First-principles data

[r2SCAN] Ta2Te2O11 (space group C2/c): calculated Eg^dir = 2.01 eV
[r²SCANh] Cs2Cd3S5 (space group C2): calculated Eg^dir = 2.75 eV, D_calc = 4.16 g/cm³, energy relative to competing phases = 75 meV per atom
[r2SCAN] Sc2Zr2GeS8 (space group C2/m): calculated Eg^dir = 1.28 eV
[HSE06] Li4TeO5 (space group P-1): calculated Eg^dir = 5.13 eV
[HSE06] alpha-PbO2-type GeO2: calculated Eg^dir = 3.89 eV, calculated fundamental gap including spin–orbit effects = 3.89 eV [observed: GeO2 (rutile, P42/mnm): band gap = 4.68 eV (10 K, optical absorption), band gap = 4.68 eV]
[HSE06] Nb2Se9 (space group P-1): calculated Eg^dir = 1.52 eV, calculated fundamental gap including spin–orbit effects = 1.47 eV
[HSE06] Y3Bi5O12 (space group I-43m): calculated Eg^dir = 3.89 eV
[HSE06] InGaS3 (space group P3c1): calculated Eg^dir = 2.02 eV [observed: InGaS3 (P61): band gap = 2.73 eV (imaging spectroscopic ellipsometry)]
[HSE06+D3] Pb2UO5 (space group P21/c): calculated Eg^dir = 3.13 eV, calculated fundamental gap including spin–orbit effects = 2.93 eV, D_calc = 9.39 g/cm³, energy relative to competing phases = 14 meV per atom
[r²SCAN+rVV10] SnGeF6 (space group P1): calculated Eg^dir = 5.08 eV
[HSEsol] half-Heusler ScPtSb (space group F-43m): calculated Eg^dir = 1.54 eV, calculated fundamental gap including spin–orbit effects = 0.81 eV, D_calc = 9.67 g/cm³, energy relative to competing phases = -298 meV per atom
[HSEsol] InAlN2 (space group Pna21): calculated Eg^dir = 2.87 eV, calculated fundamental gap including spin–orbit effects = 2.86 eV, D_calc = 5.67 g/cm³, energy relative to competing phases = 11 meV per atom [observed: Al0.5In0.5N (alloy, wurtzite, P63mc): optical gap = 2.56 eV (film, sputtered on sapphire, degenerate n-type 10^20-10^21 cm-3, Burstein-Moss shifted)]